Q: What does LDA give for Ag$_{3}$SBr [R32, rhombohedral]?
A: The mean atomic volume is 21.4 A^3/atom.

Task: estimate the LDA result for CdZnAsCl [P3m1, trigonal].
Answer: mean atomic volume 24.3 A^3/atom

As measured, unstrained GaS (P63/mmc) has a volume of 21.57 Å³/atom (diffraction).
Q: What does r2SCAN+D3(BJ) give for GaS [P-6m2, hexagonal] (+1.5% (0001) biaxial strain)?
A: The mean atomic volume is 22.1 A^3/atom.

Task: estimate the PET-OMat-S (machine-learned potential) result for stannite Cu$_{2}$MnSnS$_{4}$ [I-42m, tetragonal] (+2.25% (001) biaxial strain).
Answer: mean atomic volume 20.9 A^3/atom